## Hf3VS8 (R-3m)
r2SCAN+SOC results
density of states within about 0.4 eV of the Fermi energy: 0.269 states/eV per atom
maximum local spin moment: 1.190 μB
max. abs. orbital moment on a single atom: 0.041 μB

## La4AsSe2S (Fmmm)
vdW-DF2 results
density of states within about 0.4 eV of the Fermi energy: 0.600 states/eV per atom

## TiPbC2 (P3m1), constrained to the GePbC2 lattice
r2SCAN meta-GGA results
density of states within about 0.4 eV of the Fermi energy: 0.230 states/eV per atom

## W2Re3S6Se4 (Cm), at 8 gigapascals
rev-vdW-DF2 results
density of states within about 0.4 eV of the Fermi energy: 0.303 states/eV per atom

## Nb3Ru6AlAg2 (Immm)
DFT (PBEsol) results
remark: doubtful: the average over energy may be far from the value at the Fermi level itself, and can even change the other way
density of states within about 0.4 eV of the Fermi energy: 0.851 states/eV per atom

## AuIn2 (Pnma)
TM results
density of states within about 0.4 eV of the Fermi energy: 0.392 states/eV per atom

## Hf3TiTa4Si4 (Amm2), -3% uniaxial strain along [010]
DFT-LDA results
density of states within about 0.4 eV of the Fermi energy: 0.498 states/eV per atom

## Ag13In3 (Amm2)
HISS results
density of states within about 0.4 eV of the Fermi energy: 0.248 states/eV per atom

## ordered Zr0.25Ti1.75N (Amm2)
DFT (PBEsol) results
density of states within about 0.4 eV of the Fermi energy: 0.517 states/eV per atom

## TaW3NiSi7 (Pmm2)
DFT-LDA results
density of states within about 0.4 eV of the Fermi energy: 0.513 states/eV per atom

## InSnBi (Pnma), (010)-plane biaxial strain: +1.5%
revTPSS results
density of states within about 0.4 eV of the Fermi energy: 0.556 states/eV per atom

## DyPtSb (I-4m2), at 6 gigapascals
DFT (PBEsol) results
density of states within about 0.4 eV of the Fermi energy: 1.745 states/eV per atom
maximum local spin moment: 4.730 μB

## CZTS (Ama2)
LAK results
density of states within about 0.4 eV of the Fermi energy: 0.272 states/eV per atom

## ordered Zr0.75Ti0.25CoGe (Pm), uniaxial strain ε = +1.6% along [100]
MS1 results
density of states within about 0.4 eV of the Fermi energy: 0.656 states/eV per atom

## Fe6In2SnPb3 (Imm2), at 3 gigapascals
r2SCAN+rVV10 results
remark: not the ground state
density of states within about 0.4 eV of the Fermi energy: 0.523 states/eV per atom
spin polarisation near the Fermi level: -26.54 %
maximum local spin moment: 2.595 μB

## CoPt2 (Immm), spins up-up-down-down
DFT-LDA results
density of states within about 0.4 eV of the Fermi energy: 1.552 states/eV per atom
maximum local spin moment: 1.663 μB
relative energy vs. the run started with all spins parallel: 110.3 meV per Co atom

## VAu4 (C2/m), (001)-plane biaxial strain: -1.6%
r2SCAN meta-GGA results
density of states within about 0.4 eV of the Fermi energy: 0.460 states/eV per atom
maximum local spin moment: 2.413 μB
strain energy: 4.619 meV/atom
average in-plane stress (σ_xx + σ_yy)/2 (tensile > 0): -2.705 GPa
measured: unstrained VAu4 (I4/m): ordered moment 1 μB (for V, pulsed-field magnetization)

## Y5Rh2O12 (C2/m), at 8 gigapascals
r2SCAN meta-GGA results
density of states within about 0.4 eV of the Fermi energy: 0.215 states/eV per atom
spin polarisation near the Fermi level: -84.43 %
maximum local spin moment: 0.761 μB

## ordered Bi4Se0.5S2.5 (C2/m)
r2SCAN+D3(BJ) results
density of states within about 0.4 eV of the Fermi energy: 0.180 states/eV per atom

## lutetium dodecaboride (Fm-3m)
HISS results
density of states within about 0.4 eV of the Fermi energy: 0.061 states/eV per atom

## VSn4S6Se4 (P3m1)
optB88-vdW results
density of states within about 0.4 eV of the Fermi energy: 0.280 states/eV per atom
spin polarisation near the Fermi level: 61.78 %
maximum local spin moment: 1.422 μB

## TiCo6Ge6 (P6/mmm), uniaxial strain ε = -3% along [11-20]
r2SCAN meta-GGA results
density of states within about 0.4 eV of the Fermi energy: 0.665 states/eV per atom
strain energy: 10.78 meV/atom
uniaxial stress (+ tensile, − compressive): -9.033 GPa

## WMo2TiSe8 (P3m1)
r2SCAN+D3(BJ) results
density of states within about 0.4 eV of the Fermi energy: 0.151 states/eV per atom

## GeSc2S4 (Fmmm)
DFT (PBEsol) results
remark: doubtful: it relaxed to a cell whose proportions differ from the given one's by over 8%
density of states within about 0.4 eV of the Fermi energy: 0.240 states/eV per atom
energy relative to the I-4m2 ordering: 40.26 meV/atom

## LaY5Sb6 (C2/m), +4.5% shear deformation between [100] and [010]
HSE06 hybrid DFT results
density of states within about 0.4 eV of the Fermi energy: 0.102 states/eV per atom

## Hf6NO (R-3)
DFT (PBEsol) results
density of states within about 0.4 eV of the Fermi energy: 0.553 states/eV per atom

## ZrCr6Ge6 (P6/mmm), uniaxial strain ε = -2.25% along [0001]
MS-PBEl results
density of states within about 0.4 eV of the Fermi energy: 0.714 states/eV per atom

## ordered Ta0.25Nb0.75N (P21/m), at 3 gigapascals
rev-vdW-DF2 results
density of states within about 0.4 eV of the Fermi energy: 0.390 states/eV per atom

## ordered Ta4CoAl0.5Ga0.5 (P422), (001)-plane biaxial strain: -3%
mBEEF results
density of states within about 0.4 eV of the Fermi energy: 0.756 states/eV per atom

## Ga6AsBi5 (R3)
optB88-vdW results
density of states within about 0.4 eV of the Fermi energy: 0.094 states/eV per atom

## Nb3SnS5Se3 (P3m1), at 0.5 gigapascals
vdW-DF2 results
density of states within about 0.4 eV of the Fermi energy: 0.528 states/eV per atom

## In5AlP2As4 (P4mm), uniaxial strain ε = -2% along [110]
r2SCAN meta-GGA results
density of states within about 0.4 eV of the Fermi energy: 0.406 states/eV per atom